Calculated properties

Se substituting for Te in a sheet of WTe2 (7.14% Se) was studied in TPSS, where its calculated widest gap near the Fermi level equals 1.154 eV and its calculated gap between filled and empty levels equals 1.154 eV.
Within TPSSh, Co replacing Zn (CoZn) in stannite Cu$_2$ZnSiTe$_4$ (on 1 of 4 sublattice sites) is found to have a calculated widest gap near the Fermi level of 0.656 eV, a calculated gap between filled and empty levels of 0.656 eV, a net spin moment of the cell of 3 μB and a largest spin moment on one atom of 2.305 μB. Measurements on undoped Cu2ZnSiTe4 (stannite, I-42m) find a band gap of 1.47 eV (300 K, direct).
Within GW (G0W0@r2SCAN), Zn replacing Mg (ZnMg) (4-fold site) in hexagonal Mg$_3$BN$_3$ in P6$_3$/mmc, hexagonal (4.17% Zn-doped) is found to have a calculated widest gap near the Fermi level of 2.961 eV and a calculated gap between filled and empty levels of 2.961 eV.
Within HSE06, Bi replacing Ge (BiGe) in monoclinic Ag$_2$CdGeSe$_3$Te in Cm, monoclinic (on 1 of 4 sublattice sites) is found to have a calculated widest gap near the Fermi level of 0.449 eV and a calculated gap between filled and empty levels of 0.000 eV.
Within GW (G0W0@r2SCAN), monoclinic CsSiTe$_3$ in Cc, monoclinic is found to have a calculated widest gap near the Fermi level of 2.518 eV and a calculated gap between filled and empty levels of 2.518 eV.
Within r²SCAN, a neutral Te vacancy (next to 4 Cd) in PbCd3Se2Te2 in Pm (32-atom cell) is found to have a calculated widest gap near the Fermi level of 1.066 eV and a calculated gap between filled and empty levels of 1.066 eV.
Neutral interstitial Al ($\mathrm{Al_{i}}$) in monoclinic Al$_2$SnWO$_8$ in Cm, monoclinic (supercell of 36 atoms) was studied in LDA, where its calculated widest gap near the Fermi level equals 1.416 eV and its calculated gap between filled and empty levels equals 0.000 eV.
Within GGA-PBEsol, a neutral Sr vacancy (VSr) in monoclinic Sr$_2$InTaO$_6$ in C2/m, monoclinic (supercell of 30 atoms) is found to have a calculated widest gap near the Fermi level of 4.175 eV and a calculated gap between filled and empty levels of 0.000 eV. Measurements on undoped Sr2InTaO6 (P21/c) find a band gap of 3.84 eV (powder, diffuse reflectance).
Within r2SCAN+D3(BJ), Hf2ZrTiS8 in P3m1 is found to have a calculated widest gap near the Fermi level of 0.672 eV and a calculated gap between filled and empty levels of 0.672 eV.
Within HSE06, CsH4MnO2F4 in C2/c (remark: doubtful) is found to have a calculated widest gap near the Fermi level of 3.844 eV.
Within GGA-PBEsol, Sc replacing Be (ScBe) in tetragonal BeP$_2$ in P4$_1$2$_1$2, tetragonal (on 1 of 16 sublattice sites) is found to have a calculated widest gap near the Fermi level of 0.989 eV and a calculated gap between filled and empty levels of 0.000 eV.
Within TM, Fr4ZnP2 in R-3m is found to have a calculated widest gap near the Fermi level of 0.255 eV and a calculated gap between filled and empty levels of 0.255 eV.
Nb replacing Hf (NbHf) in orthorhombic ordered Sr$_{0.5}$Ca$_{0.5}$HfO$_3$ in Imm2, orthorhombic (on 1 of 6 sublattice sites) was studied in HSE06, where its calculated widest gap near the Fermi level equals 3.201 eV, its calculated gap between filled and empty levels equals 1.470 eV, its net spin moment of the cell equals 1 μB and its largest spin moment on one atom equals 0.736 μB.
Within SCAN0, a neutral Mn vacancy in Ba3Mn2WO9 in P-3m1 (30-atom cell) (remark: doubtful) is found to have a calculated widest gap near the Fermi level of 1.798 eV and a calculated gap between filled and empty levels of 1.798 eV.
alpha-UH2O4 was studied in HISS, where its calculated widest gap near the Fermi level equals 5.029 eV and its calculated gap between filled and empty levels equals 5.029 eV.
Within r2SCAN+rVV10, Se replacing Te (SeTe) in orthorhombic Rb$_2$ZnTe$_2$ in Ibam, orthorhombic (on 1 of 12 sublattice sites) is found to have a calculated widest gap near the Fermi level of 2.454 eV and a calculated gap between filled and empty levels of 2.454 eV.
In replacing Sr (InSr) (6-fold site) in tetragonal Sr$_3$SiO$_5$ in P4/ncc, tetragonal (on 1 of 12 sublattice sites) was studied in LDA (remark: doubtful), where its calculated widest gap near the Fermi level equals 1.964 eV.
Within PBEsol+D3(BJ), orthorhombic LuH$_2$O$_2$Cl in Pnma, orthorhombic is found to have a calculated widest gap near the Fermi level of 4.637 eV and a calculated gap between filled and empty levels of 4.637 eV.
A neutral Sn vacancy (VSn) in orthorhombic ordered Ba$_{0.5}$Ca$_{0.5}$SnO$_3$ in Pmn2$_1$, orthorhombic (supercell of 40 atoms) was studied in evGW@r2SCAN (remark: doubtful), where its calculated widest gap near the Fermi level equals 1.301 eV and its calculated gap between filled and empty levels equals 1.301 eV.
Re replacing Te (ReTe) in paratellurite (TeO$_2$) (on 1 of 8 sublattice sites) was studied in B3LYP, where its calculated widest gap near the Fermi level equals 2.711 eV, its calculated gap between filled and empty levels equals 2.711 eV and its net spin moment of the cell equals 3 μB. Experiment gives undoped TeO2 (α, P41212) an optical gap of 3.75 eV.
Within HSE03, Te replacing S (TeS) (site 7 of 7) in monoclinic Mg$_3$Pb$_5$S$_7$Se in Cm, monoclinic (on 1 of 21 sublattice sites) is found to have a calculated widest gap near the Fermi level of 0.275 eV and a calculated gap between filled and empty levels of 0.275 eV.
Ge replacing P (GeP) (4-fold site) in hexagonal Ca$_2$AgZn$_2$P$_3$ in P6$_3$/mmc, hexagonal (on 1 of 18 sublattice sites) was studied in HSE06, where its calculated widest gap near the Fermi level equals 0.272 eV and its calculated gap between filled and empty levels equals 0.000 eV.
Within evGW0@PBEsol, a neutral P-on-Ga antisite (PGa) (next to 4 As) in tetragonal ordered In$_{0.2}$Ga$_{0.8}$P$_{0.4}$As$_{0.6}$ in I-4m2, tetragonal (supercell of 50 atoms) is found to have a calculated widest gap near the Fermi level of 0.720 eV and a calculated gap between filled and empty levels of 0.421 eV.
Within HSE06, a neutral As vacancy (VAs) in triclinic SrBiAsO$_5$ in P-1, triclinic (supercell of 32 atoms) is found to have a calculated widest gap near the Fermi level of 2.455 eV, a calculated gap between filled and empty levels of 2.455 eV, a net spin moment of the cell of 1 μB and a largest spin moment on one atom of 0.330 μB.
Within HSE06, Te replacing Cl (TeCl) (4-fold site) in triclinic KCl$_3$ in P-1, triclinic (on 1 of 24 sublattice sites) (remark: doubtful) is found to have a calculated widest gap near the Fermi level of 1.556 eV.
Within GGA-PBEsol, neutral interstitial O ($\mathrm{O_{i}}$) in monoclinic NaO$_2$Br in P2$_1$/c, monoclinic (supercell of 32 atoms) is found to have a calculated widest gap near the Fermi level of 1.863 eV and a calculated gap between filled and empty levels of 1.863 eV.
Within CAM-B3LYP, Ru replacing Ti (RuTi) in cubic Cs$_2$TlTiCl$_6$ in Fm-3m, cubic (on 1 of 4 sublattice sites) (remark: doubtful) is found to have a calculated widest gap near the Fermi level of 2.893 eV, a calculated gap between filled and empty levels of 2.893 eV and a net spin moment of the cell of 2 μB.
Within HISS, a neutral Se-on-Hg antisite (site 3 of 3) in CdHg6ZnSe8 in P-42m (32-atom cell) is found to have a calculated widest gap near the Fermi level of 0.946 eV and a calculated gap between filled and empty levels of 0.946 eV.
H substituting for O in zircon-type LuVO4 in I41/amd (1 in 24) was studied in HSE06, where its calculated widest gap near the Fermi level equals 2.283 eV, its calculated gap between filled and empty levels equals 2.283 eV, its net spin moment of the cell equals 1 μB and its largest spin moment on one atom equals 0.721 μB. Experiment gives undoped LuVO4 (I41/amd) a band gap of 3.76 eV (optical absorption).
Within HSE06, Fe replacing Al (FeAl) in tetragonal ScAl$_2$N$_3$ in I-4m2, tetragonal (on 1 of 10 sublattice sites) is found to have a calculated widest gap near the Fermi level of 2.915 eV, a calculated gap between filled and empty levels of 2.915 eV, a net spin moment of the cell of 5 μB and a largest spin moment on one atom of 3.858 μB.
Within LDA, a neutral Ag vacancy in YAgS2 in Pnma (32-atom cell) is found to have a calculated widest gap near the Fermi level of 2.115 eV and a calculated gap between filled and empty levels of 0.000 eV.
Within HSE06, Ga replacing In (GaIn) (site 1 of 2) in orthorhombic ordered In$_{0.75}$Al$_{0.25}$As in Amm2, orthorhombic (on 1 of 12 sublattice sites) is found to have a calculated widest gap near the Fermi level of 0.903 eV and a calculated gap between filled and empty levels of 0.903 eV.